First-principles data

Q: What does MACE-MPA-0 (machine-learned potential) give for tetragonal PdFe2Ti3 (P4/mmm)?
A: The Voigt–Reuss–Hill shear modulus is 48.14 GPa, the isotropic Young's modulus in the Voigt–Reuss–Hill (VRH) scheme is 130.2 GPa, the elastic constant C11 is 225.0 GPa, the elastic constant C12 is 101.5 GPa, the elastic constant C13 is 129.9 GPa and the elastic constant C33 is 157.8 GPa.

Task: estimate the r2SCAN result for monoclinic Mo2As3 (C2/m) (ε_biax = +1.6% in the (001) plane).
Answer: cell parameter a 13.62 Å, lattice parameter b 3.326 Å, lattice constant c 9.686 Å, mass density 7.750 g/cm^3, average nearest-neighbor distance 2.514 Å and minimum first-shell distance around Mo 2.522 Å
As measured, Mo2As3 (C2/m) has b = 3.235, c = 9.643 Å (quoted from ICSD 43184, on the paper's own axes).

Task: estimate the r2SCAN result for Sn2Sb2Te3S2 (Cm) (-3% biaxial strain in the (100) plane).
Answer: cell parameter a 13.70 Å, lattice parameter b 5.833 Å, lattice constant c 9.357 Å, mass density 5.680 g/cm^3, average nearest-neighbor distance 2.753 Å and minimum first-shell distance around Sn 2.568 Å

Q: What does HSE06 give for rhombohedral SnGe4S3Te2 (R3m) (+2.4% (0001) biaxial strain, out-of-plane dimension fixed)?
A: The computed band gap is 0.87 eV.

Q: What does SevenNet-0 (machine-learned potential) give for Rh2O3(II)-type Fe2O3 (Pbcn) (-2.25% biaxial strain in the (100) plane)?
A: The cell volume per atom is 10.0 A^3/atom.
In experiments on unstrained Fe2O3 (R-3c), the volume is 10.09 Å³/atom (diffraction).

Task: estimate the r²SCAN+rVV10 result for tetragonal PdIr5 (P4/mmm) (lattice parameters set to Pt5Pd values).
Answer: D(E) averaged from about 0.2 eV below to about 0.2 eV above E_F 1.103 states/eV per atom

Task: estimate the HSE06 result for orthorhombic PdV2Ta6 (Immm).
Answer: cell volume per atom 16.6 A^3/atom

Task: estimate the HSE06+D3 result for rhombohedral CSe2 (R-3c) (under 1 GPa).
Answer: cell volume per atom 28.5 A^3/atom

Task: estimate the HSE06+D3(BJ) result for trigonal TiTaSe4 (P-3m1) (remark: doubtful: it includes the strain energy of another functional's geometry).
Answer: enthalpy of formation -1.07 eV atom⁻¹

Task: estimate the r2SCAN result for trigonal Al4In2N5Sb (P3m1).
Answer: D(E) averaged from about 0.4 eV below to about 0.4 eV above E_F 0.104 states/eV per atom

Task: estimate the HSE06 result for monoclinic CrCsAs2S7 (C2) (remark: not the ground state).
Answer: maximum atom-resolved spin moment 2.942 μ_B

Task: estimate the PBEsol result for Hf2PdN (Cmcm).
Answer: enthalpy of formation -1.27 eV atom⁻¹